Calculations on tetragonal ordered PbZr₀.₅Ti₀.₅O₃ (P4mm, No. 99) (-1% uniaxial strain parallel to [110]) with PBE yield a volume of 14.4 Å³/atom.

Calculations on TaNbN2 (P-6m2) (-2% biaxial strain in the (0001) plane) with LAK yield a density of states within about 0.2 eV of the Fermi level of 0.141 states/eV per atom.

With LDA, we obtain for hexagonal WS (P6̄m2, No. 187) a volume of 13.9 Å³/atom.

Calculations on rhombohedral ZrNbBSi (R3m, No. 160) (in the ZrNbCSi lattice) with PBE yield a mean distance to the nearest neighbour of 2.379 Å and a mean distance from the B site to its 6 nearest neighbours of 2.301 Å.

With PBEsol, we obtain for orthorhombic Fe₂PtNi (Pmmm, No. 47) (+2.4% uniaxial strain parallel to [010]) a net magnetic moment of 1.58 μB/atom.

Calculations on orthorhombic AlB₅P₆ (Amm2, No. 38) with PBE+D2 yield a density of states within about 0.4 eV of the Fermi level of 0.061 states/eV per atom.

Calculations on tetragonal Al₃PAs₂ (I4̄m2, No. 119) with PBE (remark: without LO-TO splitting) yield a highest zone-center phonon frequency of 416 cm-1.

With PBE+D3(BJ), we obtain for hexagonal V₂TaMoS₈ (P6̄m2, No. 187) a net magnetic moment of 0.16 μB/atom.

With GFN1-xTB (tight binding), we obtain for orthorhombic ordered Sn₀.₂₅Si₀.₇₅ (Fmm2, No. 42) (+0.75% equibiaxial strain in (010)) an energy relative to the unstrained cell of 0.959 meV/atom and a mean in-plane stress, positive in tension of 0.805 GPa.

Calculations on CsCl-type RuZr with PET-OMat-S (machine-learned potential) yield a formation energy of -0.65 eV/atom. Experiment gives RuZr (Pm-3m) a formation enthalpy of -137 kJ/mol (calorimetry).

With rigid-ion Morse (force field), we obtain for triclinic ZrSi₂GeO₈ (P1̄, No. 2) a bulk modulus of 284 GPa.

With PBEsol, we obtain for γ-P₃N₅ (P = 6 GPa) a volume of 8.9 Å³/atom. When P3N5 (Imm2) at ambient pressure is measured, the volume is 9.25 Å³/atom (diffraction).

With MACE-MPA-0 (machine-learned potential), we obtain for cubic FePb₂TaO₆ (Fm3̄m, No. 225) a volume of 13.3 Å³/atom.

With PET-MAD-S 1.6 (machine-learned potential), we obtain for tetragonal TlGaF₄ (I4̄m2, No. 119) an elastic constant C44 of 13.19 GPa, a Poisson's ratio (Hill average) of 0.326, a longitudinal speed of sound in a polycrystal of 2.724 km/s, a transverse speed of sound in a polycrystal of 1.383 km/s and an elastic Debye temperature of 178.8 K.

Calculations on trigonal ScTlMo₂O₈ (P3̄m1, No. 164) (+1.2% uniaxial strain parallel to [0001]) with PBEsol yield a volume of 18.0 Å³/atom.

With LDA, we obtain for rhombohedral HfZrCN (R3m, No. 160) (in the HfTaCN lattice) a density of states within about 0.2 eV of the Fermi level of 0.222 states/eV per atom and a mean Fermi velocity of 8.915 10⁵ m/s.

With WC, we obtain for tetragonal CaCuSe₂ (P4/mmm, No. 123) a bulk modulus of 59 GPa.

With CHGNet 0.3.0 (machine-learned potential), we obtain for orthorhombic AuCuSn₂ (Pnnm, No. 58) (+1% uniaxial strain parallel to [001]) a volume of 21.7 Å³/atom.

Calculations on trigonal ZrMo₂O₈ (P3̄m1, No. 164) with GW (G0W0@PBE) yield a theoretical smallest direct gap of 5.014 eV.

With PET-OMat-S (machine-learned potential), we obtain for tetragonal ordered Ga₀.₈₇₅Al₀.₁₂₅Bi (P4̄m2, No. 115) a formation energy of 0.05 eV/atom.

Calculations on ZnSiN2 (P-6m2) with r²SCAN+D3(BJ) yield a volume of 11.4 Å³/atom.

Calculations on rhombohedral ordered LiTa₀.₅Nb₀.₅O₃ (R3̄, No. 148) (+2% equibiaxial strain in (0001)) with PBE0@PBE yield a theoretical smallest direct gap of 5.481 eV.

Calculations on WZrS3Se (P3m1) with r²SCAN+rVV10 yield a density of states within about 0.2 eV of the Fermi level of 0.267 states/eV per atom.

With r2SCAN, we obtain for hexagonal CoAs (P6₃mc, No. 186) a net magnetic moment of 0.47 μB/atom.

Calculations on GeSi2N4 (P21/m) (-1% biaxial strain in the (001) plane) with PET-OMAD-S (machine-learned potential) yield an energy relative to the unstrained cell of 2.756 meV/atom and a mean in-plane stress, positive in tension of -4.064 GPa.

Calculations on tetragonal ordered MgSe₀.₈Te₀.₂ (I4̄m2, No. 119) with LDA yield a lowest optical phonon at the zone centre (negative if imaginary) of 42.32 cm⁻¹.

With PET-OMat-S (machine-learned potential), we obtain for rhombohedral Sr₃VMnO₈ (R3m, No. 160) an elastic constant C44 of 26.45 GPa, a Poisson's ratio (Hill average) of 0.323, a longitudinal speed of sound in a polycrystal of 5.195 km/s, a transverse speed of sound in a polycrystal of 2.657 km/s and an elastic Debye temperature of 363.6 K.

With HSE06, we obtain for BiTe (P-3m1) (+2.4% biaxial strain in the (0001) plane) (remark: doubtful: the step to a band edge, which was taken from another method's bands, may not hold here) a theoretical band gap of 0.00 eV.

With PBEsol, we obtain for orthorhombic ordered In₀.₅Sc₀.₅N (Pna2₁, No. 33) (+2.4% uniaxial strain parallel to [100]) a volume of 14.8 Å³/atom.

With PBEsol, we obtain for a sheet of CrNbSe4 (+2.4% biaxial strain in its plane) a net magnetic moment of 0.43 μB/atom.

Calculations on HfGeSi2O8 (Pmmm) with r2SCAN yield a volume of 9.5 Å³/atom.

With PBE+SOC, we obtain for trigonal ordered Mg₀.₅Cd₀.₅ (P3m1, No. 156) (+3% equibiaxial strain in (0001)) (remark: doubtful: the k-mesh, or the interpolation on it, may be too coarse) a density of states within about 0.2 eV of the Fermi level of 0.408 states/eV per atom.